Calculations on Pd₆Si (P4/mmm) with r2SCAN+SOC yield a volume of 15.1 Å^3/atom.
With GGA-PBEsol, we obtain for CaPdP (P63/mmc) (+2% biaxial strain in the (10-10) plane) a volume of 19.9 Å^3/atom.
With PET-OMAD-S+D3(BJ) (machine-learned potential), we obtain for Hg₃SeTe₂ (I4̄m2) a volume of 31.5 Å^3/atom.
With MACE-MPA-0 (machine-learned potential), we obtain for ZrTe3 (P4/mmm) a volume of 28.9 Å^3/atom. When ZrTe3 (P21/m) is measured, the volume is 28.95 Å³/atom (293 K, diffraction).
With GGA-PBEsol, we obtain for PbTe (P6₃/mmc) (-2% axial strain in the [0001] direction) a volume of 33.9 Å^3/atom. In the lab, unstrained PbTe (Fm-3m) shows a volume of 33.60 Å³/atom (diffraction).
Calculations on Ag₅Cu₃ (Amm2) with r²SCAN yield a volume of 15.2 Å^3/atom.
Calculations on AgSe₃Sn₂ (Immm) (biaxially strained by +1% in the (001) plane) with r²SCAN yield a volume of 24.7 Å^3/atom.
Calculations on Ba3MnSb2O6 (P-3m1) with PET-OMat-S (machine-learned potential) yield a volume of 18.3 Å^3/atom.
With GGA-PBEsol, we obtain for RuCo5Cu2 (P-6m2) a volume of 11.2 Å^3/atom.
Calculations on In₂SSn (I4̄2d) (biaxially strained by +3% in the (001) plane) with r²SCAN yield a volume of 31.8 Å^3/atom.
With GGA-PBEsol, we obtain for BaCoFeP₂ (I4̄m2) a volume of 17.1 Å^3/atom.
Calculations on AgBTi (P3̄m1) with GAM yield a volume of 13.4 Å^3/atom.
With r²SCAN, we obtain for Br₃CsPb (Cmcm) a volume of 38.8 Å^3/atom. In experiments on Br3CsPb (Pnma), the volume is 39.83 Å³/atom (diffraction).
With OFR2, we obtain for GePdTi (Pnma) a volume of 15.3 Å^3/atom. Experimentally, GePdTi (P-62m) has a volume of 15.52 Å³/atom (293 K, diffraction).
With r²SCAN, we obtain for Ni3AgIn4 (P4/mmm) (P4/mmm order with 33% unlike pairs) a volume of 16.3 Å^3/atom.
With GGA-PBEsol, we obtain for CrPt2In (P4/mmm) (-1.2% biaxial strain in the (001) plane) a volume of 15.7 Å^3/atom.
With r2SCAN+D3(BJ), we obtain for C10H9NO2 (P21) (at 4 GPa) a volume of 7.9 Å^3/atom. In experiments on C10H9NO2 (P21) at ambient pressure, the volume is 9.85 Å³/atom (294 K, diffraction).
With HSE, we obtain for CuO₈P₂Zn₂ (P1̄) (biaxially strained by -3.6% in the (100) plane) a volume of 10.7 Å^3/atom.
Calculations on V₄W₃ (I4/mmm) with r²SCAN yield a volume of 14.4 Å^3/atom.
With LDA, we obtain for AgBiIn₂Se₂ (I4̄m2) a volume of 30.2 Å^3/atom.
With HSE, we obtain for CuBS2 (I-42d) (-0.8% biaxial strain in the (100) plane) a volume of 14.0 Å^3/atom.
Calculations on Cu₂Te₃Zr (Imm2) with r²SCAN yield a volume of 28.8 Å^3/atom.
With GGA-PBEsol, we obtain for Pb5Ge4Sn (Imm2) a volume of 32.7 Å^3/atom.
Calculations on AlMg₂Si₂ (Immm) (+1.6% axial strain in the [010] direction) with CHGNet 0.3.0 (machine-learned potential) yield a volume of 18.8 Å^3/atom.
With HSE, we obtain for AgAl₂Cu₂Pt₃ (Pmmm) a volume of 14.1 Å^3/atom.
Calculations on C₄MoSi₂Ti (P3m1) with GGA-PBEsol yield a volume of 11.5 Å^3/atom.
Calculations on AlCu₅Ni₂ (C2/m) with PET-OMAD-S (machine-learned potential) yield a volume of 11.3 Å^3/atom.
With GGA-PBEsol, we obtain for CaCr₂S₄ (P2/m) (magnetic configuration: parallel) a volume of 19.1 Å^3/atom.
With GGA-PBEsol, we obtain for Al₄BaPbS₈ (P422) (biaxially strained by -3% in the (100) plane) a volume of 22.7 Å^3/atom.
Calculations on B13P2 (R-3m) with LDA yield a volume of 8.7 Å^3/atom.
Calculations on AgCu (P4/mmm) (-2.25% uniaxial strain along [110]) with LDA yield a volume of 13.5 Å^3/atom.
With r2SCAN+D3(BJ), we obtain for Br₄Si (C2/c) (pressurized to 8 GPa) a volume of 24.0 Å^3/atom. Experiment gives Br4Si (P21/c) at ambient pressure a volume of 33.91 Å³/atom (147 K, diffraction).